According to DFT (r2SCAN), AlIn3P2As2 (Fmm2, No. 42) (remark: doubtful: it includes the strain energy of another functional's geometry) has a formation energy referenced to the P-4m2 phases of In2PAs and Al2PAs of 3.221 meV atom⁻¹.
At the DFT (r2SCAN) level, a 2D sheet of InSbTe3 shows a calculated bandgap energy of 0.43 eV.
At the PBEsol+D3(BJ) level, a La-for-Ba substitution (next to 3 S and 3 Se) in Ba3S2Se (P-6m2, No. 187) (16.7% La) (remark: doubtful) shows a net μ_spin per cell of 0.499 Bohr magnetons and a largest local magnetic moment (spin contribution) of 0.215 Bohr magnetons.
At the DFT (r2SCAN) level, a 2D sheet of Bi2Te2S (R3m, No. 160) (1 layer) shows a calculated bandgap energy of 1.51 eV. Experiment gives bulk Bi2Te2S (R-3m) a band gap of 0.22 eV (polycrystal, from the Seebeck coefficient against temperature).
According to PET-OMat-S (machine-learned potential), the (100) face of Sr4BiSb (I4mm, No. 107) (10.0 Å film) has a surface energy of 0.35 J/m².
According to PBE+D3(BJ), a Fe-for-Mo substitution in 2H-MoS2 (P6_3/mmc, No. 194) (1 in 8) has a lattice constant a of 3.148 Å, a cell parameter along the c axis of 12.01 Å, an average bond length at the dopant site (6 nearest neighbors) of 2.328 Å and a change in average atomic volume of -0.535 %.
At the DFT (PBEsol) level, a neutral Br-on-As antisite defect (site 2 of 2) in Cu6As2P3Br3 (R3, No. 146) (28-atom cell, from the pure elements) (remark: doubtful: it includes the strain energy of another functional's geometry) shows an E_form of 0.39 eV.
At the DFT (LDA) level, a 2D sheet of ordered PbSe0.75S0.25 (remark: doubtful: it includes the strain energy of another functional's geometry) shows an enthalpy of mixing from the two-dimensional end members PbSe and PbS of the same structure type of 7.433 meV atom⁻¹.
At the SevenNet-l3i5 (machine-learned potential) level, Si2GeC (P-4m2, No. 115) shows a bulk elastic modulus of 108 GPa.
According to PET-OMat-S (machine-learned potential), Ga6PAs2Sb3 (Pm, No. 6) has a heat of formation of -0.22 eV/atom.
According to DFT (LDA), the (11-20) surface of InGa2SbAs2 (P3m1) (6.3 Å film) (remark: doubtful: the gap is so narrow that the bands may be crossed or inverted) has a calculated bandgap energy of 0.06 eV.
According to DFT (PBEsol), a Ge-for-Si substitution in ZrVCoSi2 (I-4m2, No. 119) (25% Ge) has a lattice constant a of 3.735 Å, a cell parameter along the c axis of 10.42 Å, an average bond length at the dopant site (5 nearest neighbors) of 2.397 Å and a change in average atomic volume of 1.545 %.
At the DFT (PBE) level, the (100) face of famatinite-type Cu3SbSe4 (14.3 Å film) shows a N(E) within ~0.2 eV of EF of 0.586 states/eV per atom.
According to DFT (PBEsol), the (11-20) face of CaZn2Sb2 (P-3m1, No. 164) (9.0 Å film) has an electron affinity of 3.08 eV.
At the DFT (PBE) level, W2MoSi6 (C222, No. 21) (remark: doubtful: it includes the strain energy of another functional's geometry) shows a heat of formation of -0.29 eV/atom.
According to PET-OMat-S (machine-learned potential), AuInTe2 (P3m1, No. 156) (remark: without LO-TO splitting) has a highest Γ-point phonon frequency of 159 cm⁻¹.